- barium copper oxide (BaCu$_{3}$O$_{4}$) in Cmmm, No. 65, +4.5% strain applied along the [001] axis: r²SCAN computed bandgap 0.46 eV
- Ag$_{2}$In$_{2}$SeS$_{3}$ in C2, No. 5, ε$_{biax}$ = +0.5% in the (001) plane: r²SCAN strain energy per atom 0.223 meV per atom, avg. in-plane stress (+ = tension) 0.280 GPa
- ordered Sr$_{0.75}$Ca$_{0.25}$S in P4/mmm, No. 123: HSE computed direct band gap 3.439 eV
- calcium mercury zinc sulfide (CaHg$_{2}$Zn$_{2}$S$_{5}$) in R3m, No. 160: GGA-PBEsol hole conductivity effective mass (directional harmonic mean) 0.306 mₑ
- zinc indium telluride (ZnIn$_{2}$Te$_{4}$) in I-4, No. 82: PET-OMAD-S (machine-learned potential) E$_{form}$ -0.32 eV/atom
- Zr-Pd-Au compound Zr$_{4}$PdAu in P4/mmm, No. 123: GGA-PBEsol computed bandgap 0.00 eV
- ordered Ta$_{1.5}$Nb$_{2.5}$Au in Amm2, No. 38: BEEF-vdW near-Fermi-level density of states (DOS, window half-width ≈ 0.4 eV) 1.016 states/eV per atom, mixing energy relative to Ta$_{4}$Au and Nb$_{4}$Au in the Fmmm structure -4.328 meV per atom
- rocksalt PbTe in Fm-3m, No. 225, [111] axis strained by +3.6%, remaining dimensions unchanged: GGA-PBEsol (remark: doubtful) direction-averaged optical dielectric constant 28.61, long-wavelength index of refraction (isotropic average) 5.349 [observed: unstrained PbTe (cubic, Fm-3m): electronic permittivity 33.4 (300 K); unstrained PbTe (rock salt, Fm-3m): refractive index 5.7 (300 K)]
- Si in P2$_{1}$/m, No. 11, pressure: 2 GPa: PET-OMAD-S (machine-learned potential) mean κ$_{lat}$ (T = 300 K) 33.94 W/mK, average κ$_{L}$ at 300 K (isotopically pure) 34.72 W/mK [observed: Si (diamond, Fd-3m) at ambient pressure: thermal conductivity 1.5 W/(cm K), or 150 W/(m K)]
- InGa$_{2}$B$_{2}$As$_{5}$ in Imm2, No. 44: DFT-LDA hole conductivity effective mass (directional harmonic mean) 0.110 mₑ
- La-Au compound LaAu$_{5}$ in P6/mmm, No. 191: GGA-PBEsol bulk elastic modulus 132 GPa
- Nb-V-Au compound NbVAu$_{2}$ in P4/mmm, No. 123: GGA-PBEsol (remark: without LO-TO splitting) highest Γ-point phonon frequency 210 cm-1
- Fe-Pt-Ni compound FePtNi$_{4}$ in P2/m, No. 10: r²SCAN cell length a 3.612 Å, unit cell dimension b 3.634 Å, lattice constant c 5.639 Å, density 11.51 g/cm^3, mean nearest-neighbour distance 2.500 Å, Fe–neighbour distance averaged over the 12 closest atoms 2.568 Å
- anatase-type ZrO$_{2}$, ε$_{biax}$ = +1.2% in the (110) plane: DFT-LDA computed direct band gap 4.016 eV [observed: unstrained ZrO2 (monoclinic, P21/c): smallest direct gap 5.3 eV (electron energy loss spectroscopy)]
- BaMg$_{2}$P$_{2}$O$_{8}$ in R-3, No. 148: GGA-PBEsol second-order elastic constant C$_{13}$ 37.09 GPa, second-order elastic constant C$_{33}$ 69.36 GPa, second-order elastic constant C$_{44}$ 46.52 GPa, ν$_{VRH}$ 0.212, polycrystalline longitudinal sound velocity 5.958 km/s, shear sound speed (polycrystalline) 3.603 km/s
- Ca-Hf-Ir compound CaHfIr in P4/nmm, No. 129: rSCAN near-Fermi-level density of states (DOS, window half-width ≈ 0.2 eV) 1.022 states/eV per atom
- Co-Cu compound CoCu$_{5}$ in P4/mmm, No. 123, in the CoPt$_{5}$ lattice: r2SCAN+rVV10 net magnetization 0.34 μB per atom
- InAl$_{4}$Sb$_{4}$P in Cm, No. 8: GGA-PBEsol softest optical mode frequency at q = 0 (negative if unstable) 40.14 cm-1
- Pd-Ni-Sn compound Pd$_{2}$NiSn in Fm-3m, No. 225, in the Pd$_{2}$AgSn lattice: GGA-PBEsol near-Fermi-level density of states (DOS, window half-width ≈ 0.2 eV) 0.665 states/eV per atom, average v$_{F}$ 5.304 10⁵ m/s, max. atomic spin moment m$_{s}$ 0.000 μ_B
- magnesium platinum arsenide (Mg$_{2}$Pt$_{3}$As) in R-3m, No. 166: SevenNet-0 (machine-learned potential) volume per atom 17.5 Å^3/atom
- MgPbSeS in P1, No. 1: PET-MAD-S 1.6 (machine-learned potential) G$_{H}$ 13.45 GPa, Young's modulus E in the Hill approximation 35.30 GPa, ν$_{VRH}$ 0.312, polycrystalline longitudinal sound velocity 3.038 km/s, shear sound speed (polycrystalline) 1.588 km/s, Debye temperature derived from elastic moduli 177.0 K
- CdSnSeO$_{6}$ in P312, No. 149: MACE-MPA-0 (machine-learned potential) (remark: without LO-TO splitting) highest Γ-point phonon frequency 625 cm-1
- Hf-Pt-Ni-In compound HfPtNiIn in F-43m, No. 216: PET-OMat-S (machine-learned potential) volume per atom 16.9 Å^3/atom
- HfPtSSe$_{3}$ in P3m1, No. 156, pressure: 6 GPa: rVV10 near-Fermi-level density of states (DOS, window half-width ≈ 0.2 eV) 0.176 states/eV per atom
- V-Mo-Mn-Cr compound V$_{6}$Mo$_{3}$MnCr$_{2}$ in Cmmm, No. 65, -1.2% strain applied along the [010] axis: GGA-PBEsol computed bandgap 0.00 eV
- Sc-Cu-In compound Sc$_{3}$CuIn$_{2}$ in P4/mmm, No. 123: GGA-PBEsol volume per atom 19.9 Å^3/atom
- ordered Mg$_{0.2}$Cd$_{0.8}$S in I-4m2, No. 119: N12-SX computed bandgap 2.58 eV
- AgNCO in Cmcm, No. 63, ε$_{biax}$ = +2% in the (100) plane: MACE-MPA-0+D3(BJ) (machine-learned potential) (remark: doubtful: it relaxed to a cell whose proportions differ from the given one's by over 8%) volume per atom 15.6 Å^3/atom
- Mo-Ir compound MoIr in P4/mmm, No. 123: vdW-DF3-opt1 E$_{form}$ -0.30 eV/atom
- Mo$_{3}$GeSi$_{2}$ in P4/mmm, No. 123: GGA-PBEsol near-Fermi-level density of states (DOS, window half-width ≈ 0.2 eV) 1.052 states/eV per atom, intraband plasma frequency ω$_{p}$ (isotropic average) 6.875 eV, Drude plasma frequency for light polarized in the basal plane 7.110 eV, bare c-axis plasma frequency ω$_{p}$,c 6.378 eV, direction-averaged ρλ 5.399 10⁻¹⁶ Ω m², ρλ perpendicular to the c-axis 4.975 10⁻¹⁶ Ω m²
- lead cadmium sulfide (Pb$_{4}$CdS$_{5}$) in R-3m, No. 166: r²SCAN E$_{form}$ -0.69 eV/atom
- Cd$_{2}$Hg$_{2}$Se$_{3}$S in C2, No. 5: vdW-DF3-opt2 computed bandgap 0.00 eV